Simulation summary

| crystal | space group | case | theory | remark | result | experimental value |
|---|---|---|---|---|---|---|
| half-Heusler lithium zinc nitride | - | (110) facet, 8.7 Å thick film | HSE06@PBE | - | ionization energy 4.79 eV | - |
| ZrWN2O2 | Pc | - | GGA-PBE | - | bulk modulus 169 GPa | - |
| magnesia | - | (110) thin film, ca. 10 Å thick | HSE06@PBE | - | computed smallest direct gap 3.679 eV | - |
| Ca2ZnN2 | I4/mmm | (100) facet, 8.9 Å thick film | PET-OMat-S (machine-learned potential) | - | surface energy 1.17 J/m2 | - |
| Sn2Pt2S7Se | P3m1 | neutral Sn vacancy (next to 6 S), 36-atom cell, from the pure elements | PBE+D3(BJ) | - | defect formation energy 5.37 eV | - |
| MgZn2O3 | Imm2 | Zn-site Mn (Mn_{Zn}), 1 in every 10 substituted | GGA-PBE | - | substitution energy 0.22 eV | - |
| Bi3Sb3SeTe8 | P1 | - | HSE | doubtful: differences from other cells or methods may come from unequal k-meshes, smearings or other settings | computed widest gap near the Fermi level 0.372 eV; computed gap between filled and empty levels 0.372 eV | - |
| MgPb2 | P-6m2 | - | GGA-PBEsol | - | lattice constant a 3.454 Å; lattice constant c 15.90 Å | - |
| Pt2GeSi | Pm | Ge-site In (In_{Ge}) (site 4 of 4), 1 in every 8 substituted | r²SCAN | - | lattice constant a 8.335 Å; lattice constant b 3.648 Å; lattice constant c 8.396 Å; mean distance from the doped site to its 8 nearest neighbours 2.774 Å; change in volume per atom 1.081 % | - |
| Cd2Zn3S3Te2 | R3m | - | Stillinger-Weber (force field) | - | bulk modulus 80 GPa | - |
| C54 titanium disilicide | Fddd | - | GGA-PBEsol | - | volume 13.8 Å³/atom | volume 14.14 Å³/atom (diffraction) |
| GaAl4As5 | Imm2 | - | GGA-PBE | - | lattice constant a 4.058 Å; lattice constant b 20.28 Å; lattice constant c 5.733 Å; density 3.887 g/cm³; mean distance to the nearest neighbour 2.482 Å; shortest distance between two atoms 2.480 Å | - |
| aluminum monoxycarbide | Ima2 | O-site As (As_{O}) (site 2 of 2), 1 in every 8 substituted | GGA-PBE | doubtful | net spin moment of the cell 0.312 μB; largest spin moment on one atom 0.082 μB | - |
| MoSTe | R3m | - | r2SCAN+D3(BJ) | - | volume 21.2 Å³/atom | - |
| Fe2CoPd | P4/mmm | (110) surface, 3.9 Å film | DFT-LDA | - | net moment 1.99 μB/atom | - |
| NaAlSi | P4/nmm | - | RPBE+D3 | doubtful: it includes the strain energy of another functional's geometry | energy of formation -0.12 eV/atom | - |
| 2H-CuAlO2 | P63/mmc | - | PBEsol+D3(BJ) | - | computed widest gap near the Fermi level 1.883 eV; computed gap between filled and empty levels 1.883 eV | - |
| FeSi-type rhenium monosilicide | - | - | r2SCAN+rVV10 | - | density of states within about 0.2 eV of the Fermi level 0.614 states/eV per atom | - |
| GaAl5N5P | P3m1 | - | GGA-PBEsol | - | density of states within about 0.4 eV of the Fermi level 0.086 states/eV per atom | - |
| diamond-cubic Ge | Fd-3m | (111) surface, 16.6 Å film, hydrogen-capped | GGA-PBEsol | - | electron affinity 4.28 eV | - |
| LiRh2As | Fm-3m | (110) surface, 6.2 Å film | r²SCAN | - | density of states within about 0.2 eV of the Fermi level 0.397 states/eV per atom | - |
| GaAlN2 | R3m | neutral N vacancy (V_{N}) (next to 3 Al and 1 Ga), 28-atom supercell, elemental reference states | BLYP | doubtful: it includes the strain energy of another functional's geometry | defect formation energy 5.36 eV | - |
| Hf4Ti3N7 | R-3m | O substituting for N (site 1 of 4), 14.3% O | r2SCAN+D3(BJ)-ATM | - | density of states within about 0.4 eV of the Fermi level 0.380 states/eV per atom | - |
| Cd4S3O | P-43m | - | GGA-PBEsol | - | energy of formation -0.69 eV/atom | - |